First-principles data

## KInClBr (Amm2)
rev-vdW-DF2 results
CBM effective mass: 0.37 m_e

## h-boron nitride, +1.5% uniaxial strain along [1-100]
DFT (LDA) results
CBM effective mass: 0.53 m_e

## PbSiS2F2 (Pmn21)
rev-vdW-DF2 results
CBM effective mass: 1.79 m_e

## Ba$_2$CdHgTe$_4$ (Pmn2$_1$)
DFT-PBEsol results
CBM effective mass: 0.18 m_e

## Li2TaNbO6 (R3)
GLLB-SC results
remark: doubtful
CBM effective mass: 1.80 m_e

## SnGe4Si7 (Cm), +2.25% uniaxial strain along [010], other dimensions held
GFN1-xTB (tight binding) results
remark: doubtful: the gap is so narrow that the bands may be inverted
CBM effective mass: 0.34 m_e

## CaCdPF (P4/nmm)
DFT-PBE results
CBM effective mass: 0.21 m_e

## scandium aluminate (ScAlO$_3$) (Cm)
DFT (LDA) results
remark: doubtful: the differences between the cells may be largely numerical noise or rounding
CBM effective mass: 1.59 m_e

## LaNaOS (P4/nmm)
MS2 results
CBM effective mass: 0.52 m_e

## zinc(II) sulfide (ZnS) (P3m1), -3.6% uniaxial strain along [0001]
revTPSS results
CBM effective mass: 0.18 m_e
expt.: unstrained ZnS (phase not stated): electron mass = 0.28 m_e (at Γ)

## CaZn3O4 (Amm2), +2% biaxial strain in the (010) plane
DFT (LDA) results
CBM effective mass: 0.23 m_e

## Ga2SeS (P63mc)
BLYP+D3(BJ) results
CBM effective mass: 0.12 m_e

## Ba$_2$Zr$_2$Ti$_3$O$_{12}$ (R$\bar{3}$), +3% uniaxial strain along [11-20]
DFT-PBEsol results
CBM effective mass: 2.11 m_e

## CdZnCl4 (I-4)
DFT-PBEsol results
CBM effective mass: 0.45 m_e

## ZrSn4S10 (P-3m1)
vdW-DF results
CBM effective mass: 0.70 m_e

## YScIn$_2$N$_4$ (Fmmm), +3% uniaxial strain along [010]
DFT-PBE results
CBM effective mass: 0.18 m_e

## ordered InSe$_{0.5}$S$_{0.5}$ (P$\bar{6}$m2)
rev-vdW-DF2 results
remark: doubtful: the gap is so narrow that the bands may be inverted
CBM effective mass: 0.07 m_e

## bixbyite gallia
DFT-PBEsol results
CBM effective mass: 0.23 m_e
expt.: Ga2O3 (β, C2/m): electron mass = 0.28 m_e (isotropic average, n-type, optical Hall effect)

## calcium nitride fluoride (Ca$_2$NF) (P$\bar{3}$m1)
DFT-PBE results
CBM effective mass: 0.36 m_e

## dicopper oxide (Cu$_2$O) (Pn$\bar{3}$m)
DFT-PBE results
CBM effective mass: 0.93 m_e
expt.: electron mass = 0.98 m_e (cuprite, cyclotron resonance)

## InGa$_2$AlO$_6$ (R3), -0.75% uniaxial strain along [1-100]
PBE+D3(BJ) results
CBM effective mass: 0.26 m_e

## Sc$_2$TiN$_2$O$_2$ (P$\bar{6}$m2)
DFT-PBEsol results
CBM effective mass: 0.73 m_e

## In$_2$GaAlAs$_4$ (Cm)
r²SCAN+D3(BJ) results
CBM effective mass: 0.05 m_e

## rosiaite-type lead metaantimonate
rev-vdW-DF2 results
CBM effective mass: 0.39 m_e

## LaScTa2O8 (lanthanum scandium tantalum oxide) (Cm)
DFT-r2SCAN results
remark: doubtful
CBM effective mass: 1.59 m_e

## SnCdO$_2$ (P4/nmm)
DFT (LDA) results
CBM effective mass: 0.45 m_e

## CaMg$_3$H$_8$ (Immm), at 6 GPa
GLLB-SC results
CBM effective mass: 0.62 m_e

## wurtzite AlAs (P63mc), on the lattice of GaAs
DFT-PBE results
remark: doubtful
CBM effective mass: 0.32 m_e
expt.: unstrained AlAs (F-43m): electron mass = 0.71 m_e (low temperature)

## CsRbPtCl$_6$ (F$\bar{4}$3m)
DFT-PBEsol results
CBM effective mass: 0.76 m_e

## Ge$_2$ZrSnO$_6$ (P4/mmm)
DFT-r2SCAN results
CBM effective mass: 0.31 m_e

## Sc$_5$InN$_6$ (P2/m)
WC results
CBM effective mass: 0.25 m_e

## ordered Hf$_{0.25}$Zr$_{0.75}$S$_2$ (P$\bar{4}$m2)
PW91 results
CBM effective mass: 0.20 m_e